trigonal Ga6P2As3Sb in P3m1, #156 was studied in DFT (PBEsol), where its DOS within ~0.4 eV of EF equals 0.427 states/eV per atom.

Within DFT (PBE), a sheet of Bi2SeTe2 (remark: without LO-TO splitting) is found to have a highest-frequency Γ mode without LO–TO splitting of 154 1/cm.

In5AlAs6 in P-4m2 (at 6 GPa) was studied in MACE-MPA-0 (machine-learned potential), where its V/N equals 26.1 Å^3/atom.

Within DFT (PBEsol), monoclinic TiSn3S4Te4 in C2/m, #12 is found to have a V/N of 26.6 Å^3/atom.

hexagonal Fe3TlTe3 in P63/m, #176 (uniaxial [0001] strain of +2.4%) was studied in DFT (PBEsol), where its DOS within ~0.4 eV of EF equals 0.648 states/eV per atom, its spin polarisation in the vicinity of the Fermi level equals 31.29 % and its max. atomic spin moment ms equals 2.211 Bohr magnetons.

Experimentally, Ge (Fd-3m) has a volume of 22.63 Å³/atom (298 K, diffraction). orthorhombic Ge in Cmcm, #63 was studied in Tersoff (force field), where its V/N equals 25.0 Å^3/atom.

In the lab, MgGeO3 (ilmenite, R-3) shows a bulk modulus of 187 GPa (powder, isothermal, K' assumed 4, cubic anvil press XRD). Within MACE-MPA-0 (machine-learned potential), MgGeO3 in C2/m is found to have a K0 of 120 GPa.

Within DFT (PBEsol), orthorhombic Sc4AlN5 in Immm, #71 (+1.6% isotropic strain within the (010) plane) is found to have a cell parameter a of 3.149 Å, a cell length b of 4.392 Å, a unit-cell edge length c of 15.73 Å, a ρ of 4.227 g/cm3, an average nearest-neighbor distance of 2.183 Å and a minimum distance from N to its nearest neighbors of 2.151 Å.

rhombohedral ZnPbSe2 in R-3m, #166 was studied in PET-OMAD-S (machine-learned potential), where its V/N equals 22.9 Å^3/atom.

Within DFT-LDA, trigonal Cd4Hg2SSe5 in P3m1, #156 (uniaxial [0001] strain of -1%) is found to have a strain energy Es of 0.568 meV atom⁻¹ and a σ_uniaxial (tensile > 0) of -0.632 GPa.

orthorhombic Sc4Al3N7 in Immm, #71 (-1.2% isotropic strain within the (001) plane) was studied in DFT (PBEsol), where its calculated band-gap energy equals 0.33 eV.

Within DFT (PBE), PtPd2NiSi4 in Pm (+0.8% biaxial strain in the (100) plane) is found to have a maximum first-shell Pt–neighbour separation r_max of 2.940 Å and an εzz (z normal to the (100) plane) of -0.597 %.

Within MACE-MPA-0 (machine-learned potential), monoclinic LiAgTaNbO6 in C2, #5 is found to have an E_f of -2.35 eV/atom.

MnFePdNi5 in Immm was studied in MACE-MPA-0 (machine-learned potential), where its E_f equals -0.08 eV/atom.

Within DFT (PBEsol), orthorhombic ZrTiO4 in Cmmm, #65 (uniaxial [010] strain of +2.25%) is found to have a V/N of 11.7 Å^3/atom.

Cu2NiS3 in P-6m2 (on the lattice of Cu2NiSe3) was studied in DFT (PBE), where its average nearest-neighbor distance equals 2.293 Å and its mean distance between the S site and its first-shell neighbors equals 2.370 Å.

hexagonal Rb4CuPBr3 in P-6m2, #187 (at 1 gigapascals) was studied in DFT (PBE), where its magnetization M equals 0.01 μB/atom.

A15 Nb3Au (uniaxial [111] strain of -2%) was studied in DFT (PBEsol) (remark: doubtful: the average over energy may be far from the value at the Fermi level itself, and can even change the other way), where its DOS within ~0.2 eV of EF equals 1.361 states/eV per atom.

Within DFT (PBEsol), monoclinic ScAlN2 in C2/m, #12 is found to have a lowest Γ-point phonon frequency excluding acoustic modes (imaginary reported as negative) of 209.6 1/cm, a mean electronic dielectric constant ε∞ of 6.398 and a n∞ (orientational average) of 2.530.

Within WC, a two-dimensional crystal of TaWS4 is found to have a DOS within ~0.2 eV of EF of 0.408 states/eV per atom.

Within DFT (r2SCAN), trigonal CoNiCu in P3m1, #156 (remark: doubtful: it includes the strain energy of another functional's geometry) is found to have an E_f of 0.06 eV/atom.

Within DFT (PBE), low cristobalite (SiO2) is found to have a hole effective mass (harmonic mean over directions) of 1.764 mₑ.

orthorhombic TiTa2NbC4 in Cmmm, #65 was studied in DFT-LDA, where its V/N equals 10.6 Å^3/atom.

Within GLLB-SC, tetragonal KMgSb in P4/nmm, #129 is found to have an electron effective mass of 0.31 mₑ.

In experiments on unstrained Ca2SiO4 (Pnma), the volume is 13.72 Å³/atom (diffraction). Within PET-MAD-S 1.6 (machine-learned potential), calcio-olivine (Ca2SiO4) (+1.2% isotropic strain within the (010) plane) is found to have a V/N of 13.9 Å^3/atom.

Within PET-OMat-S (machine-learned potential), tetragonal Mn6In2CN in P4/mmm, #123 (remark: without LO-TO splitting) is found to have a highest-frequency Γ mode without LO–TO splitting of 587 1/cm.

trigonal HfZrTiN3 in P3m1, #156 (uniaxial [11-20] strain of +2.4%) was studied in PET-OMat-S (machine-learned potential), where its strain energy Es equals 6.394 meV atom⁻¹ and its σ_uniaxial (tensile > 0) equals 7.586 GPa.

Within HSE06@PBE, trigonal Sn2S3Se in P3m1, #156 (-3.6% isotropic strain within the (0001) plane) is found to have a calculated band-gap energy of 0.92 eV.

Within GW (G₀W₀@PBE), trigonal Zn2Cl3Br in P3m1, #156 is found to have a calculated band-gap energy of 4.93 eV.

Within DFT (PBE), Zn2As2O7 in C2/m (+1.5% biaxial strain in the (100) plane, other dimensions held) is found to have a strain energy Es of 3.979 meV atom⁻¹ and a mean in-plane stress (negative in compression) of 3.690 GPa.

In the lab, CuO (tenorite, C2/c) shows a formation enthalpy of -157.3 kJ/mol (298 K). Within rev-vdW-DF2, orthorhombic CuO in Cmce, #64 is found to have an E_f of -0.58 eV/atom.

Within Stillinger-Weber (force field), a two-dimensional crystal of MoWTe4 (biaxial strain ε∥ = +0.75%) is found to have a strain energy Es of 1.341 meV atom⁻¹ and an average in-plane stress σ2D (+ tensile, − compressive) of 0.765 N/m.